Calculated properties

Q: What does LMBJ give for coesite (silicon(IV) oxide) (+2.4% biaxial strain in the (100) plane, other dimensions held)?
A: The computed minimum vertical band gap is 8.127 eV.
In experiments on unstrained SiO2 (P42/mnm), the optical gap is 8.75 eV (single crystal, 290 K, optical absorption threshold).

Task: estimate the DFT-HSE06 result for Ga5P2As3 (C2).
Answer: computed minimum vertical band gap 1.934 eV
When GaAs0.6P0.4 (alloy, F-43m) is measured, the band gap is 1.91 eV (300 K).

Q: What does DFT-HSE06 give for RbAuF6 (R-3m)?
A: The computed minimum vertical band gap is 4.683 eV, the m_h* (harmonic average over directions) is 4.553 m₀, the Voigt–Reuss–Hill shear modulus is 5.58 GPa, the Hill-averaged Young's modulus is 14.63 GPa, the c11 is 21.82 GPa and the c12 is 10.18 GPa.

Task: estimate the HISS+SOC result for Ga5BP6 (Pmm2).
Answer: computed minimum vertical band gap 2.032 eV

Q: What does DFT-HSE06 give for RbBrF6 (rubidium hexafluoridobromate(V)) (R-3m) (+3% biaxial strain in the (10-10) plane, other dimensions held)?
A: The computed minimum vertical band gap is 5.407 eV, the strain energy per atom is 2.520 meV per atom and the average in-plane stress (σ_xx + σ_yy)/2 (tensile > 0) is 0.686 GPa.

Q: What does GW (G₀W₀@HSE06) give for Mg2ZnS3 (P-3m1) (on the lattice of Mg2ZnSe3)?
A: The computed minimum vertical band gap is 3.436 eV.

Q: What does r2SCAN+D3(BJ)-ATM+SOC give for monoclinic Ba2BiSbO6 (+3% uniaxial strain along [100], other dimensions held)?
A: The computed minimum vertical band gap is 2.929 eV.

Q: What does DFT-HSE06 give for BeCdO2 (I-42d) (at 1.5 GPa)?
A: The computed minimum vertical band gap is 3.023 eV.